Simulation summary

| formula | space group | case | method | V/N [Å³/atom] | expt. |
|---|---|---|---|---|---|
| 3R-MoS₂ | - | - | SevenNet-l3i5+D3(BJ) (machine-learned potential) | 17 | volume = 17.68 Å³/atom (diffraction) |
| NaMg₁₄Nb | P6̄m2 | -1.5% biaxial strain in the (11-20) plane | GGA-PBEsol | 22 | - |
| cubic Ba2BiTaO6 | Fm-3m | +0.8% biaxial strain in the (001) plane | GGA-PBE | 17 | - |
| NbVO4 | I41md | -1.5% uniaxial strain along [001] | GGA-PBEsol | 11 | - |
| Hf3TiO8 | I-42m | - | GGA-PBEsol | 11 | - |
| ordered Zr₀.₅Ti₀.₅I₄ | C2 | -0.5% biaxial strain in the (100) plane | SevenNet-l3i5+D3(BJ) (machine-learned potential) | 37 | - |
| hcp Ru | P63/mmc | - | GGA-PBEsol | 13 | volume = 13.57 Å³/atom (diffraction) |
| AlInN2 | Pm | Pm order with 44% unlike pairs | GGA-PBEsol | 10 | - |
| TiMoSi4 | F222 | - | MACE-MPA-0 (machine-learned potential) | 14 | - |
| HgBr | I4/mmm | - | rev-vdW-DF2 | 31 | volume = 30.00 Å³/atom (diffraction) |
| ScBi | Fm3̄m | at 16 GPa | GGA-PBEsol | 22 | - |
| AlIn3Sb2P2 | Cmm2 | at 3 GPa | GGA-PBEsol | 27 | - |
| CaF2-type CoSi₂ | - | - | GGA-PBEsol | 13 | volume = 12.87 Å³/atom (diffraction) |
| Fe7CoPdNi5 | P4mm | - | PET-OMat-S (machine-learned potential) | 11 | - |
| RuVO₄ | Cmmm | - | PBEsol+U | 10 | - |
| Ca₄Co₄GeSi₂ | Cmcm | - | GGA-PBE | 19 | - |